Simulation summary

Compound  Symmetry  Case  Theory  Remark  Result  observed
AgBa$_2$Br$_3$  P2$_1$/m  -  r2SCAN+rVV10  -  shear modulus 10 GPa; Young's modulus 28 GPa  -
Ga$_5$Y$_{17}$EuSiO$_{36}$  Cm  -  r2SCAN  -  shear modulus 63 GPa; Young's modulus 166 GPa  -
Nb$_3$Ru$_2$O$_{10}$  P4$_2$/mnm  -  r2SCAN  the magnetic order is undecided  maximum atomic magnetic moment μ$_{max}$ 0.31 Bohr magnetons; magnetisation μ$_{0M}$ 0.07 T; absolute DOS spin polarization at E$_F$ 100 %; E(lowest non-FM order) − E(FM) 3 meV per magnetic atom  -
Ir$_3$Ni$_3$Ca$_2$Sr  C2/m  -  r2SCAN  -  K$_0$ 132 GPa  -
Hf3TiGe7TcF32  P1  -  r2SCAN+rVV10  -  K$_0$ 24 GPa  -
GaAlTe2  Cmc21  -  r2SCAN+rVV10  -  ΔH$_f$ -0.44 eV/atom  -
MgSe  P6$_3$/mmc  -  HSEsol  -  electronic dielectric constant 4.71; frequency of the lowest Γ-point optical mode 83 cm^-1; highest Γ-point phonon frequency including LO–TO splitting 348 cm^-1  MgSe (rock salt, Fm-3m): electronic permittivity 5.9
(112) Pd$_7$Co surface  I4/mmm  -  RPBE  -  work function 4.68 eV  -
Ba6Mg19In4  C2/m  -  r2SCAN  -  ΔH$_f$ -0.21 eV/atom  -
(010) Cu$_4$Fe$_7$Si$_3$ surface  Cmmm  -  RPBE  -  DFT (RPBE) adsorption energy for H* -0.19 eV; CH$_3$ adsorption energy using the revised PBE functional of Hammer, Hansen and Nørskov 0.36 eV; RPBE-calculated ΔE$_{ads}$(H) − ΔE$_{ads}$(CH$_3$) -0.55 eV  -
Ca$_2$SrO$_3$  Fddd  Ru at an interstitial site (Ru$_{i}$)  r2SCAN, against HSE06's band edges  -  donor CTL below the CB minimum 1.94 eV; E$_A$ − E$_V$ 3.96 eV; distance of the deepest charge transition level from the closer band edge 2.04 eV  -
pyrite-type PdSb$_2$  -  -  r2SCAN  -  volume per atom 23.1 Å³ per atom  volume 22.51 Å³/atom (diffraction)